{"compound": "Zr2RuHg", "space_group": "#123", "system": "lattice fixed to that of Zr2RuZn", "method": "r2SCAN", "density of states within about 0.2 eV of the Fermi level [states/eV per atom]": 0.676, "mean Fermi velocity [10⁵ m/s]": 3.789}
{"compound": "NaGa4", "space_group": "#139", "method": "MS-B86bl", "density of states within about 0.2 eV of the Fermi level [states/eV per atom]": 0.225}
{"compound": "Rh2Cu3", "space_group": "#166", "system": "biaxially strained by +1.5% in the (0001) plane", "method": "HSE06", "density of states within about 0.2 eV of the Fermi level [states/eV per atom]": 0.576, "energy relative to the unstrained cell [meV/atom]": 5.857, "mean in-plane stress, positive in tension [GPa]": 4.763}
{"compound": "CuIn4", "space_group": "Pm-3m", "method": "r2SCAN", "remark": "doubtful", "density of states within about 0.2 eV of the Fermi level [states/eV per atom]": 0.372}
{"compound": "D019 Fe3Sn", "system": "uniaxial strain ε = +1% along [1-100]", "method": "AM05", "density of states within about 0.2 eV of the Fermi level [states/eV per atom]": 0.673, "spin polarisation near the Fermi level [%]": -11.44, "largest spin moment on one atom [μB]": 2.220, "energy relative to the unstrained cell [meV/atom]": 0.612, "uniaxial stress, positive in tension [GPa]": 1.465, "lab value": "unstrained Fe3Sn (P63/mmc): ordered moment = 2.2 μB (for Fe, saturation magnetisation)"}
{"compound": "Si5C3", "space_group": "#38", "system": "external pressure of 16 GPa", "method": "TM", "density of states within about 0.2 eV of the Fermi level [states/eV per atom]": 0.265}
{"compound": "ZrNbSe4", "space_group": "I-4m2", "method": "LDA", "density of states within about 0.2 eV of the Fermi level [states/eV per atom]": 0.376}
{"compound": "AgSb2Sn", "space_group": "#99", "method": "SCAN", "density of states within about 0.2 eV of the Fermi level [states/eV per atom]": 0.514, "mean Fermi velocity [10⁵ m/s]": 8.949}
{"compound": "CaIr2O6", "space_group": "#162", "method": "HSE06", "density of states within about 0.2 eV of the Fermi level [states/eV per atom]": 0.301, "spin polarisation near the Fermi level [%]": -100, "largest spin moment on one atom [μB]": 0.929}
{"compound": "YCu3Ga2", "space_group": "#65", "method": "LDA", "density of states within about 0.2 eV of the Fermi level [states/eV per atom]": 0.362}
{"compound": "Ru2Al", "space_group": "#164", "method": "HISS", "remark": "not the ground state", "density of states within about 0.2 eV of the Fermi level [states/eV per atom]": 0.107, "spin polarisation near the Fermi level [%]": -16.53, "largest spin moment on one atom [μB]": 1.719}
{"compound": "HfTiSi2", "space_group": "#38", "method": "rev-vdW-DF2", "density of states within about 0.2 eV of the Fermi level [states/eV per atom]": 0.312, "mean Fermi velocity [10⁵ m/s]": 3.750}